α-NiMoO4 (C2/m): theory against experiment

### Band gap
| source | value | notes |
|---|---|---|
| SOGGA | 1.01 eV | calculated |
| GW (G0W0 from r²SCAN) | 4.14 eV | calculated |
| r²SCAN+U+rVV10 | 3.10 eV | calculated |
| r²SCAN+U | 3.13 eV | calculated |
| optB88-vdW | 1.19 eV | calculated |
| B3PW91 | 4.30 eV | calculated |
| BLYP | 1.20 eV | calculated |
| r²SCAN+rVV10 | 2.31 eV | calculated |
| HSE06 | 4.07 eV | calculated |
| r2SCAN | 2.31 eV | calculated |
| PBEsol | 0.93 eV | calculated |
| HISS | 4.90 eV | calculated |
| PBEsol+DMFT | 3.06 eV | calculated |
| experiment | 2.81 eV | optical gap, powder, UV-Vis diffuse reflectance |
| experiment | 2.0 eV | - |
| experiment | 2.2 eV | - |
| experiment | 2.35 eV | monoclinic alpha-NiMoO4, powder, UV-Vis absorption |

### Formation energy
| source | value | notes |
|---|---|---|
| r²SCAN+U | -1.739 eV/atom | calculated |
| r²SCAN+rVV10 | -1.863 eV/atom | calculated |
| PBE+U | -1.817 eV/atom | calculated |
| r2SCAN | -1.838 eV/atom | calculated |
| PBEsol | -1.585 eV/atom | calculated |
| HSE06 | -1.816 eV/atom | calculated |
| r²SCAN+U+rVV10 | -1.718 eV/atom | calculated |
| experiment | -251.3 kcal/mol, or -1.816 eV/atom | formation enthalpy, 298 K |

### Highest zone-center phonon (calculated without LO-TO splitting)
| source | value | notes |
|---|---|---|
| r²SCAN+U | 986 cm⁻¹ | calculated |
| PBEsol+U | 976 cm⁻¹ | calculated |
| experiment | 961.7 cm⁻¹ | single crystal, 295 K, Raman spectroscopy |

### Direct gap
| source | value | notes |
|---|---|---|
| r²SCAN+U+rVV10 | 3.15 eV | calculated |
| r2SCAN | 2.48 eV | calculated |
| r²SCAN+U | 3.20 eV | calculated |
| HSE06 | 4.09 eV | calculated |
| experiment | 2.99 eV | smallest direct gap, single crystal, 295 K, optical absorption |